First-principles data

When the (11-20) surface of Ba2N (R-3m) (9.8 Å film) is calculated with AM05, the WF is 0.41 eV.
When CuPt-ordered Ga2AsSb (R3m) is calculated with GGA-PBE, the unit-cell edge length a is 4.235 angstrom, the lattice parameter c is 20.75 angstrom, the volumetric mass density is 5.195 g/cm^3, the avg. NN distance rNN is 2.542 angstrom and the separation of the closest pair of atoms is 2.488 angstrom.
We ran PW91 on a neutral tin vacancy in rutile SnO2 (P42/mnm, tetragonal) (24-atom simulation cell) and found that its net spin magnetization integrated over the cell is 4 μB and its maximum atom-resolved spin moment is 0.651 μB.
We ran GGA-PBEsol on SrMg2Bi2 (11-20) (P-3m1, trigonal) (4.8 Å thin film) and found that its avg. NN distance rNN is 2.968 angstrom, its separation of the film's two opposite outermost atomic planes is 2.804 angstrom and its separation of the closest pair of atoms is 2.877 angstrom.
We ran DFT-LDA on zinc-blende SnC (110) (H-capped slab of thickness 3.6 Å) and found that its VBM depth below vacuum is 5.14 eV.
We ran HSE06@PBE on InGa5N6 (Cm, monoclinic) and found that its theoretical band gap is 2.21 eV.
We ran DFT-LDA on fluorine incorporated on the nitrogen sublattice in rock-salt ZrN (Fm-3m, cubic) (1-in-16 replacement) and found that its density of states within about 0.4 eV of the Fermi energy is 0.330 states/eV per atom.
When beta-Y2Si2O7 (C2/m) is calculated with GGA-PBE, the cell volume per atom is 13.3 A^3/atom. When it is measured, the volume is 12.92 Å³/atom (280 K, diffraction).
When ordered W0.25Mo0.75 (0001) (R-3m, rhombohedral) (5.4 Å thin film) is calculated with GGA-PBE, the density of states within about 0.2 eV of the Fermi energy is 1.187 states/eV per atom.
When Al3Ga3As4Sb2 (Cm) is calculated with GGA-PBE, the E_form is -0.32 eV atom⁻¹.
When an isolated sheet of Sb2S3 is calculated with r²SCAN, the VBM depth below vacuum is 6.24 eV.
When the (001) surface of IrSn4 (Ccce) (9.5 Å film) is calculated with r2SCAN+SOC, the WF is 4.36 eV.
When Mg2ZnO3 (001) (Immm, orthorhombic) (9.1 Å thin film) is calculated with r²SCAN, the γ_surf is 2.33 J/m².
When an isolated sheet of α-GeSe (Pnma, orthorhombic) (3-layer) is calculated with HSE06@PBE, the theoretical minimum direct band gap is 1.529 eV. Experiment gives GeSe (Pnma) a smallest direct gap of 1.52 eV (nanostructure, 4 layers, diffuse reflectance).
When LiFeP (100) (P4/nmm, tetragonal) (7.3 Å thin film) is calculated with WC (remark: doubtful), the WF is 4.26 eV.
We ran AM05 on a neutral silicon vacancy (site 5 of 9) in ordered Ge0.1Si0.9 (Cm, monoclinic) (30-atom supercell, Si-rich conditions) (remark: doubtful: it includes the strain energy of another functional's geometry) and found that its formation energy is 3.47 eV.